Calculated properties

tetragonal Cu₂O₅S₂Sc₂Sr₃ [No. 139] | MACE-MPA-0+D3(BJ) (machine-learned potential) | formation energy -2.6 eV per atom
hexagonal intermetallic ScGa₂ [No. 191] | PBEsol | formation energy -0.6 eV per atom
monoclinic indium aluminum telluride (InAlTe₃) [No. 11] | PBEsol | formation energy -0.3 eV per atom
trigonal scandium hafnium tin nitride (Sc₃HfSn₂N₂) [No. 156] | BEEF-vdW | formation energy -1.2 eV per atom
orthorhombic intermetallic Zr₂AuZn [No. 47] | PET-OMat-S (machine-learned potential) | formation energy -0.4 eV per atom
rhombohedral intermetallic Ba₂AuCuAl₆ [No. 166] | HSE06 | formation energy -0.3 eV per atom
monoclinic potassium copper hydride (KCuH₂) [No. 12] | vdW-DF-cx | formation energy -0.2 eV per atom
tetragonal barium aluminum gallium silicide (BaAlGa₂Si) [No. 107] | HSE06 | formation energy -0.3 eV per atom
In3AlP4 [R3m] | HSE06 | formation energy -0.4 eV per atom
tetragonal Mg₄S₂SeTe [No. 99] | SCAN+rVV10 | formation energy -1.4 eV per atom
PbSb2O6-type strontium metaantimonate [No. 162] | WC | formation energy -2.0 eV per atom
tetragonal intermetallic VPd [No. 123] | r²SCAN | formation energy -0.2 eV per atom
cubic ruthenium nickel palladium phosphide (Ru₄Ni₃PdP₄) [No. 215] | LAK (remark: doubtful: it includes the strain energy of another functional's geometry) | formation energy -0.5 eV per atom
Li2CaI4 [Cmmm] | r2SCAN+D3(BJ) | formation energy -1.8 eV per atom
orthorhombic intermetallic LiTiZnGa [No. 47] | r²SCAN | formation energy -0.3 eV per atom
rhombohedral intermetallic MgYCu₃Ag [No. 160] | r²SCAN | formation energy -0.2 eV per atom
Ta3Ru [Pm-3n] | rev-vdW-DF2 | formation energy -0.3 eV per atom
triclinic As₈Ge₄MgZn₃ [No. 1] | r2SCAN+rVV10 | formation energy -0.2 eV per atom
orthorhombic yttrium cobalt boride (YCo₂B₂) [No. 70] | r2SCAN-L (remark: doubtful: it includes the strain energy of another functional's geometry) | formation energy -0.5 eV per atom
rhombohedral potassium silver rhodium fluoride (KAg₂RhF₆) [No. 148] | MS2 (remark: doubtful: it includes the strain energy of another functional's geometry) | formation energy -1.6 eV per atom
orthorhombic silver tin selenide (Ag₂SnSe₃) [No. 44] | PBEsol | formation energy -0.2 eV per atom
Ge2BiSbSe5 [R3m] | r2SCAN+rVV10 | formation energy -0.2 eV per atom
monoclinic Au₆Sb₃Se₂Te [No. 8] | PBEsol | formation energy 0.0 eV per atom
trigonal ordered PtSe₁.₂Te₀.₈ [No. 156] | vdW-DF3-opt2 (remark: doubtful: it includes the strain energy of another functional's geometry) | formation energy -0.3 eV per atom
tetragonal intermetallic Ti₅NbRh₂ [No. 115] | PET-OMAD-S (machine-learned potential) | formation energy -0.4 eV per atom
MgLa2TiO6 [R-3] | SOGGA | formation energy -3.3 eV per atom
hexagonal intermetallic SrMgGa₄ [No. 191] | PET-MAD-S 1.6 (machine-learned potential) | formation energy -0.4 eV per atom
HfSi4C5 [P3m1] | SevenNet-0 (machine-learned potential) | formation energy -0.2 eV per atom
tetragonal intermetallic Ti₂Ag [No. 139] | PET-OMAD-S (machine-learned potential) | formation energy -0.1 eV per atom [experiment: formation enthalpy -6.901 kJ/mol (powder, direct synthesis calorimetry)]
monoclinic intermetallic RhCu₂ [No. 12] | MS1 | formation energy 0.1 eV per atom
Mg2RhAl3 [R-3m] | PBEsol | formation energy -0.4 eV per atom
monoclinic Cs₂GeS₃ [No. 12] | PET-MAD-S 1.6 (machine-learned potential) | formation energy -1.2 eV per atom